{"formula": "Nb2Fe", "sg": "I4/mmm", "xc": "MACE-MPA-0 (machine-learned potential)", "cell volume per atom [Å³/atom]": 15.8}
{"formula": "MgCdHg2Se4", "sg": "Pmm2", "xc": "HSE", "cell volume per atom [Å³/atom]": 28.6}
{"formula": "Pd6CuAuIn2", "sg": "C2", "case": "1 + 1 superlattice", "xc": "r²SCAN", "cell volume per atom [Å³/atom]": 15.8}
{"formula": "MnRuP4", "sg": "P2/m", "xc": "GGA-PBEsol", "cell volume per atom [Å³/atom]": 13.6}
{"formula": "Co4NiAg", "sg": "Amm2", "xc": "GGA-PBEsol", "cell volume per atom [Å³/atom]": 11.4}
{"formula": "ScAgCuGa", "sg": "F-43m", "xc": "LDA", "cell volume per atom [Å³/atom]": 15.2}
{"formula": "W2Pt2AlCu", "sg": "P21/m", "case": "2 + 2 superlattice", "xc": "r²SCAN", "cell volume per atom [Å³/atom]": 14.7}
{"formula": "CoIn2", "sg": "I4/mcm", "xc": "GGA-PBEsol", "cell volume per atom [Å³/atom]": 18.3, "expt.": "CoIn2 (Fddd): volume 18.46 Å³/atom (diffraction)"}
{"formula": "wurtzite HgTe", "sg": "P63mc", "xc": "HSE12", "cell volume per atom [Å³/atom]": 35.0, "expt.": "HgTe (F-43m): volume 34.01 Å³/atom (diffraction)"}
{"formula": "Pd2Al", "sg": "I4/mcm", "xc": "r²SCAN", "cell volume per atom [Å³/atom]": 14.8}
{"formula": "FeNi5", "sg": "Cmmm", "xc": "PET-OMat-S (machine-learned potential)", "cell volume per atom [Å³/atom]": 10.9}
{"formula": "Hf2IrPdSi2", "sg": "Pmc21", "case": "1 + 1 superlattice", "xc": "HSE", "cell volume per atom [Å³/atom]": 15.8}
{"formula": "Mg2Pd3Au3", "sg": "P21/m", "case": "2 + 2 superlattice", "xc": "GGA-PBEsol", "cell volume per atom [Å³/atom]": 16.0}
{"formula": "MgY3C", "sg": "Pm-3m", "xc": "r²SCAN", "cell volume per atom [Å³/atom]": 24.9}
{"formula": "NbIrSi", "sg": "Pnma", "xc": "r²SCAN", "cell volume per atom [Å³/atom]": 14.8, "expt.": "volume 14.76 Å³/atom (diffraction)"}
{"formula": "Sc4Ir2CoNi", "sg": "R-3m", "case": "2 + 2 superlattice", "xc": "HSE", "cell volume per atom [Å³/atom]": 16.0}
{"formula": "Cu2Zn2Ge", "sg": "P-3m1", "xc": "r²SCAN", "cell volume per atom [Å³/atom]": 14.4}
{"formula": "Sr2Zn2In4SnPb", "sg": "P4mm", "case": "2 + 2 superlattice", "xc": "PET-OMat-S (machine-learned potential)", "cell volume per atom [Å³/atom]": 28.1}
{"formula": "Ru2BC", "sg": "P-6m2", "case": "1 + 1 superlattice", "xc": "GGA-PBEsol", "cell volume per atom [Å³/atom]": 9.8}
{"formula": "CsKAu2Cl8", "sg": "P-1", "case": "2 + 2 superlattice", "xc": "GGA-PBEsol", "cell volume per atom [Å³/atom]": 29.6}
{"formula": "Rb2AgAuC4", "sg": "Pmmm", "case": "1 + 1 superlattice", "xc": "PET-OMAD-S (machine-learned potential)", "cell volume per atom [Å³/atom]": 26.3}
{"formula": "ScGaInAlN4", "sg": "Pm", "case": "1 + 1 superlattice", "xc": "PET-OMAD-S+D3(BJ) (machine-learned potential)", "cell volume per atom [Å³/atom]": 12.5}
{"formula": "AlGaTe3", "sg": "Imm2", "case": "1 + 1 superlattice", "xc": "PET-OMat-S (machine-learned potential)", "cell volume per atom [Å³/atom]": 37.1}
{"formula": "MgAl2Se2S2", "sg": "C2", "case": "1 + 1 superlattice", "xc": "GGA-PBEsol", "cell volume per atom [Å³/atom]": 23.3}